Computed values

CuKSe (P6_3/mmc, no. 194) was studied in DFT (r2SCAN), where its lattice constant a equals 4.157 angstrom and its unit cell dimension c equals 9.651 angstrom. When CuKSe (P63/mmc) is measured, a = 4.18 Å.
The neutral point defect Ni(Rh) (next to 2 Ni and 10 Rh) in NiRh3 (Pmmm, no. 47) (calculated in a cell of 32 atoms) was studied in DFT (LDA), where its electronic density of states near the Fermi level (within about 0.4 eV) equals 1.661 states/eV per atom, its spin polarisation in the vicinity of the Fermi level equals -0.77 %, its total magnetization of the cell equals 0.911 μB and its largest atomic spin magnetic moment equals 0.091 μB.
the (1 1 0) Co3Si4Zr2 surface (Cmce, no. 64) (7.2-Å-thick slab) was studied in DFT (LDA), where its electronic density of states near the Fermi level (within about 0.2 eV) equals 0.806 states/eV per atom.
the (1 0 0) GaPt4Zn3 surface (I4/mmm, no. 139) (10.0-Å-thick slab) was studied in BEEF-vdW, where its calculated bandgap equals 0.00 eV.
BrCdCl3Na2 (Amm2, no. 38) was studied in DFT (LDA), where its volume per atom equals 23.6 Å³/atom.
FeRuPd2Ni4B4 (Amm2) was studied in DFT (PBEsol), where its electronic density of states near the Fermi level (within about 0.4 eV) equals 0.770 states/eV per atom, its spin polarisation in the vicinity of the Fermi level equals -3.51 %, its largest atomic spin magnetic moment equals 1.588 μB and its formation energy referenced to the Fmm2 phases of FePdNi2B2 and RuPdNi2B2 equals 5.446 meV per atom.
Within HISS, the (1 0 0) Cu2Ge surface (P4/nmm, no. 129) (9.2-Å-thick slab) is found to have a work function of 4.69 eV.
Within DFT (LDA), a sheet of VSnSSe3 (Pm) (2 layers) (remark: doubtful) is found to have a work function of 5.66 eV.
Cu4La5Zn (P4/mmm, no. 123) was studied in vdW-DF, where its electronic density of states near the Fermi level (within about 0.2 eV) equals 1.052 states/eV per atom.
The neutral point defect H(i) in MoTa2W4 (R-3m, no. 166) (28-site supercell, all Δμ = 0 relative to the elemental phases) was studied in SG4 (remark: doubtful: it includes the strain energy of another functional's geometry), where its E_form equals 0.13 eV.
The point defect In(Hf) (13-fold site) in Hf5Te4 (I4/m, no. 87) (1 out of 15) was studied in hybrid DFT (HSE06), where its electronic density of states near the Fermi level (within about 0.4 eV) equals 0.434 states/eV per atom.
Within DFT (PBEsol), the point defect Sb(P) in FeO5PZn (P-1, no. 2) (1 out of 4) is found to have a total magnetization of the cell of 0.002 μB and a largest atomic spin magnetic moment of 3.537 μB.
A neutral Bi-on-Zr antisite (site 1 of 2) in Zr3Ni4Bi2Sb2 (Fmm2) (33-atom cell) was studied in r2SCAN-L, where its calculated largest energy gap near the Fermi level equals 0.458 eV and its calculated E_gap (HOMO-LUMO) equals 0.000 eV.
the (1 1 0) Au8Ir surface (I4/mmm, no. 139) (12.2-Å-thick slab) was studied in DFT (r2SCAN), where its average nearest-neighbor distance ⟨dNN⟩ equals 2.830 angstrom, its height difference between the highest and lowest nuclei in the film equals 10.10 angstrom and its min. internuclear distance equals 2.810 angstrom.
Cu2Pd2Sn (C2/m, no. 12) was studied in DFT (PBEsol), where its electronic density of states near the Fermi level (within about 0.4 eV) equals 0.376 states/eV per atom.
Ge2MgPdSr (I-4m2, no. 119) was studied in MACE-MPA-0 (machine-learned potential), where its elastic stiffness coefficient c44 equals 41.59 GPa, its Poisson's ratio (Voigt–Reuss–Hill average) equals 0.260, its longitudinal acoustic velocity (polycrystalline average) equals 4.326 km/s, its transverse sound velocity vt of the polycrystalline aggregate equals 2.463 km/s and its Debye temperature (elastic) equals 293.9 K.
Within r2SCAN+SOC, the point defect In(Pt) in CaF2-type Al2Pt (1 out of 16) is found to have an electronic density of states near the Fermi level (within about 0.4 eV) of 0.360 states/eV per atom.
S substituting for Se (site 1 of 2) in Ag2Ga2Se3Te (C2) (1 in 12) was studied in DD-RSH-CAM, where its calculated largest energy gap near the Fermi level equals 1.677 eV and its calculated E_gap (HOMO-LUMO) equals 1.677 eV.
Within r2SCAN+D3(BJ), a neutral Nb interstitial in Hf3NbS8 (P-3m1) (36-atom cell) (remark: doubtful: the cells may differ in a second way, such as a distortion that only some of them made, so their differences needn't come from the stated change) is found to have an electronic density of states near the Fermi level (within about 0.4 eV) of 0.161 states/eV per atom.
Within hybrid DFT (HSE06), K2AuAgO4 (Amm2) is found to have a calculated largest energy gap near the Fermi level of 2.376 eV and a calculated E_gap (HOMO-LUMO) of 2.376 eV.
Within PET-OMat-S (machine-learned potential), the point defect Hf(Y) (next to 2 Al and 6 Zn) in AlY4Zn3 (Pmmm, no. 47) (1 out of 16) is found to have an energy of substitution of 0.69 eV.
The (11-20) surface of KIrS2 (P-3m1) (14.7 Å film) was studied in DFT (PBEsol), where its E_vac − E_CBM equals 2.93 eV.
Within GLLB-SC, Cd2SeTe (P-4m2, no. 115) is found to have a calculated bandgap of 1.14 eV.
The point defect Hg(Al) (site 6 of 6) in Al6CoCu3 (P3m1, no. 156) (1 out of 18) was studied in WC (remark: doubtful: it includes the strain energy of another functional's geometry), where its energy of substitution equals 0.29 eV.
Cu9CoSb2 (P-3m1) was studied in DFT (PBEsol), where its total magnetic moment per atom equals 0.11 μB/atom.
Ag4CdGe2S7 (Cc) was studied in PET-OMat-S (machine-learned potential), where its heat of formation equals -0.30 eV/atom.
Within hybrid DFT (HSE06), Cd6HgSeTe6 (R3m) is found to have a lattice constant a of 4.602 angstrom and a unit cell dimension c of 78.79 angstrom.
Within hybrid DFT (HSE06), a neutral Li interstitial in Cu2Ti3O8 (C2/m) (26-atom cell) (remark: not the ground state) is found to have a total magnetization of the cell of 3 μB.
Within PBEsol+D3, a sheet of CuB2C8N8 (C2/m) (2 layers) is found to have a total magnetic moment per atom of 0.05 μB/atom.
Within r2SCAN+D3(BJ)-ATM, the point defect Cu(Pt) in B2CaPdPt6Sr2 (C2/m, no. 12) (1 out of 18) is found to have an electronic density of states near the Fermi level (within about 0.4 eV) of 0.244 states/eV per atom.
Within MACE-MPA-0 (machine-learned potential), O12ReU3 (Im-3m, no. 229) is found to have a volume per atom of 17.2 Å³/atom.
Within optPBE-vdW, BaPt3Cu2 (P6/mmm) is found to have an electronic density of states near the Fermi level (within about 0.4 eV) of 0.519 states/eV per atom.